Calculated properties

[r2SCAN meta-GGA] Y3LuGaB3 (Cm): D(E) averaged from about 0.4 eV below to about 0.4 eV above E_F = 0.602 states/eV per atom, maximum phonon frequency at Γ (simulation cell) = 644.5 cm-1
[DFT (PBEsol)] Cs2Cd2F4BrCl (I4mm): static relative permittivity = 6
[r2SCAN meta-GGA] AuAg2Zn (P4/mmm), at the lattice parameters of AuCu2Zn: D(E) averaged from about 0.2 eV below to about 0.2 eV above E_F = 0.251 states/eV per atom, avg. Fermi velocity v_F = 11.77 10⁵ m/s
[PBEsol+U] ZnTe (zinc telluride) (F-43m), under +1.5% shear between [001] and [110]: calculated minimum direct band gap = 1.248 eV; vs experiment: unstrained ZnTe (F-43m): band gap = 2.3 eV (300 K)
[DFT (PBEsol)] Ru2Ni3Ag (P4/mmm): volume = 12 Å^3/atom
[r2SCAN meta-GGA] Cu2SnS3 (dicopper tin trisulfide) (Imm2), +2% (001) biaxial strain: longest S bond length in the first coordination shell = 2.523 Å, out-of-plane strain ε_⊥ for the (001) orientation = -2.581 %
[HSE06@PBE] Cs2TeICl5 (I4mm): calculated band gap = 2.9 eV
[SOGGA] Ba3CdO4 (Cmmm): arithmetic mean of the Voigt and Reuss shear moduli = 26.13 GPa, Hill Young's modulus E_H = 69.34 GPa, Poisson's ratio ν_H in the Hill approximation = 0.327, polycrystalline longitudinal sound velocity = 3.947 km/s, transverse wave speed c_T in a polycrystalline solid = 2.001 km/s
[HSE06 hybrid DFT] Ta2WNbP4 (P-6m2): calculated band gap = 0.0 eV
[optB88-vdW] RbAlSe2 (I4/mcm): CBM effective mass = 0.22 m0
[PBEsol0] Mg2TeSe (P4/mmm): calculated band gap = 2.0 eV
[r2SCAN meta-GGA] Sr2MgAs2 (Cmc21): maximum phonon frequency at Γ (simulation cell) = 281.9 cm-1
[DFT (PBEsol)] ζ′-Au5Sn, +1.5% axial strain in the [0001] direction: D(E) averaged from about 0.2 eV below to about 0.2 eV above E_F = 0.264 states/eV per atom
[PET-OMat-S (machine-learned potential)] Mn2GaBi3 (P-4m2): minimum optical phonon frequency ω_min at the Γ point (imaginary modes negative) = 15.44 cm-1
[DFT-LDA] KIBr2 (R-3m): volume = 44 Å^3/atom
[PET-MAD-S 1.6+D3(BJ) (machine-learned potential)] hydrogen bromide phase III (Cmc21), at a pressure of 1.5 GPa: volume = 19 Å^3/atom; vs experiment: HBr (Cmc21) at ambient pressure: volume = 23.36 Å³/atom (diffraction)
[HSE06 hybrid DFT] Zr2BS MAX phase: D(E) averaged from about 0.2 eV below to about 0.2 eV above E_F = 0.339 states/eV per atom
[DFT (PBEsol)] Al4SiGe3P4 (Cm): K_0 = 81 GPa
[PET-MAD-S 1.6 (machine-learned potential)] chalcopyrite zinc silicon arsenide, at a pressure of 1.5 GPa: volume = 21 Å^3/atom
[r2SCAN meta-GGA] MgSn (P-6m2), at the lattice parameters of InSn (remark: doubtful): avg. Fermi velocity v_F = 12.81 10⁵ m/s
[HSE06 hybrid DFT] Be2SSe (P-4m2), at 1.5 GPa: calculated band gap = 3.4 eV
[DFT (PBEsol)] Cu2SnSeTe2 (Cmc21): K_0 = 57 GPa
[RPA@r2SCAN] LiBaOH (P4/nmm): formation enthalpy = -1.7 eV atom⁻¹
[MS-B86bl] GeSiCSn (P3m1), at 5 GPa: D(E) averaged from about 0.2 eV below to about 0.2 eV above E_F = 0.038 states/eV per atom
[DFT-LDA] 1T-TiS2 (P-3m1), +2% uniaxial strain along [11-20], other dimensions held: minimum optical phonon frequency ω_min at the Γ point (imaginary modes negative) = 181.3 cm-1
[DFT-LDA] A15 trichromium silicide, -3% biaxial (111) strain at constant perpendicular cell length: D(E) averaged from about 0.2 eV below to about 0.2 eV above E_F = 0.620 states/eV per atom
[evGW0@r2SCAN] B3 beryllium selenide, +2.4% biaxial (111) strain at constant perpendicular cell length: calculated band gap = 4.1 eV; vs experiment: unstrained BeSe (F-43m): band gap = 4.0 eV
[DFT-LDA] KLaGe2O6 (Imm2): volume = 11 Å^3/atom
[DFT (PBEsol)] K2PbSnBi2 (P3m1): single-crystal elastic constant C44 = 12.11 GPa, Poisson's ratio ν_H in the Hill approximation = 0.269, polycrystalline longitudinal sound velocity = 2.418 km/s, transverse wave speed c_T in a polycrystalline solid = 1.359 km/s, Debye temperature derived from elastic moduli = 133.5 K
[r2SCAN meta-GGA] NaRbSe (P4/nmm): volume = 34 Å^3/atom
[DFT-LDA] Ge2Si3 (R-3m): volume = 20 Å^3/atom
[EV93] Na3LiH4Te4 (P1) (remark: doubtful): hole eff. mass (directional harmonic avg.) = 1.134 m0